Crystal & Symmetry & System & Functional & Volume [Å³ per atom] & measured \\
\hline
FeB-type HfSi & - & - & PET-OMAD-S (machine-learned potential) & 17 & volume 16.97 Å³/atom (diffraction) \\
orthorhombic CoNi2Si6 (cobalt nickel silicide) & Immm & -1.5% biaxial strain in the (001) plane & PET-OMat-S (machine-learned potential) & 13 & - \\
trigonal Al5InSb6 (aluminum indium antimonide) & P31m & -2% biaxial strain in the (0001) plane & GGA-PBE & 30 & - \\
KRbAu2O4 & Amm2 & -1% biaxial strain in the (001) plane & PET-MAD-S 1.6+D3(BJ) (machine-learned potential) & 20 & - \\
monoclinic HfSi2GeO8 & Pm & - & GGA-PBEsol & 14 & - \\
hexagonal InAlO3 (indium aluminum oxide) & P6_3/mmc & at 6 GPa & GGA-PBE & 11 & - \\
triclinic SnGeSeS3 & P1 & -0.5% uniaxial strain along [001] & SevenNet-0 (machine-learned potential) & 29 & - \\
monoclinic Mn2Rh2SbIn3 & Pm & - & GGA-PBE & 18 & - \\
trigonal Zn2GeTe3 & P3m1 & - & rev-vdW-DF2 & 32 & - \\
CdHg4Se5 & I-4m2 & - & r2SCAN+D4 & 29 & - \\
tetragonal NaBiSn2O6 (sodium bismuth tin oxide) & P4mm & at 1.5 GPa & r²SCAN & 13 & - \\
tetragonal Ba2LaTaO6 (barium lanthanum tantalum oxide) & P4/mmm & - & LDA & 16 & - \\
cubic NaLiTi4O8 (sodium lithium titanium oxide) & F-43m & - & PET-OMat-S (machine-learned potential) & 11 & - \\
fcc Cu & - & - & GGA-PBEsol & 11 & volume 11.79 Å³/atom (293 K, diffraction) \\
rock-salt NbC & Fm-3m & - & PET-OMAD-S (machine-learned potential) & 11 & volume 11.16 Å³/atom (diffraction) \\
CaZrO3 & Cm & -0.8% biaxial strain in the (010) plane & GGA-PBE & 13 & unstrained CaZrO3 (Pm-3m): volume 12.99 Å³/atom (diffraction) \\